Relaxed structures from a DFT study of Se on O's site in Sc2O3 (Ia-3)

They can include metastable forms and reference structures, such as a clean host or a free molecule. Learned potentials proposed many of the starting structures, and made any amorphous part.

A periodic cell (O47Sc32Se, charge +6), relaxed in r2SCAN with forces of up to 0.24 eV/Å left:
80
Lattice="0 0 -9.8336 0 9.8336 0 9.8336 0 0" pbc="T T T"
Sc 0.021 0.015 -9.785
Sc 7.363 2.111 -9.779
Sc 0.003 4.926 -9.812
Sc 4.91 4.927 -9.806
Sc 2.473 7.677 -9.771
Sc 4.88 9.829 -9.792
O 8.435 8.533 -8.967
O 3.515 1.325 -8.938
O 6.31 3.63 -8.906
O 1.363 6.207 -8.873
O 6.191 0.929 -8.458
O 0.952 3.511 -8.538
O 8.497 5.793 -8.476
O 5.831 6.304 -8.528
O 3.943 8.466 -8.513
O 8.878 1.374 -8.444
O 3.622 3.996 -8.423
O 1.216 8.937 -8.137
Sc 9.721 7.26 -7.853
Sc 4.956 2.5 -7.77
Sc 2.917 0.093 -7.465
Sc 7.66 9.739 -7.467
Sc 6.997 4.927 -7.407
Sc 2.154 4.968 -7.393
Sc 4.885 7.337 -7.062
Sc 0.086 2.519 -7.023
O 8.576 3.996 -6.312
O 3.635 5.868 -6.262
O 8.791 8.362 -6.294
O 6.11 8.888 -6.286
O 1.388 1.017 -6.163
O 4.104 1.384 -6.223
O 5.835 3.554 -6.212
O 0.95 6.59 -6.139
O 1.446 3.728 -5.857
O 6.306 6.198 -5.854
O 3.323 8.587 -5.829
Sc 0.814 8.953 -5.809
O 8.521 1.188 -5.736
Sc 2.703 2.249 -5.071
Sc 7.349 3.08 -4.979
Sc 7.295 7.687 -4.966
Sc 4.929 4.948 -4.894
Sc 0.042 5.008 -4.922
Sc 4.769 9.693 -4.932
Sc 2.568 6.925 -4.814
Se 8.733 0.853 -4.049
O 3.552 3.683 -3.936
O 8.463 6.287 -3.94
O 1.401 8.597 -3.92
O 7.068 1.301 -3.795
O 8.53 9.024 -3.652
O 3.595 1.015 -3.558
O 9.007 3.519 -3.648
O 4.037 6.3 -3.575
O 5.861 8.532 -3.56
O 6.225 3.939 -3.524
O 1.31 5.886 -3.482
Sc 4.86 2.551 -2.692
Sc 0.07 7.337 -2.739
Sc 2.805 4.935 -2.401
Sc 7.722 4.972 -2.436
Sc 2.219 9.746 -2.36
Sc 6.925 9.707 -2.156
Sc 4.913 7.333 -2.055
Sc 9.773 2.605 -1.966
O 8.553 0.897 -1.36
O 1.275 4.014 -1.358
O 6.203 5.826 -1.39
O 3.638 8.866 -1.363
O 5.825 1.341 -1.308
O 3.969 3.541 -1.262
O 8.906 6.315 -1.279
O 0.972 8.444 -1.19
O 1.388 1.326 -1.121
O 8.432 3.632 -0.922
O 3.514 6.21 -0.895
O 6.228 8.473 -0.803
Sc 2.456 2.836 -0.001
Sc 7.35 6.962 0
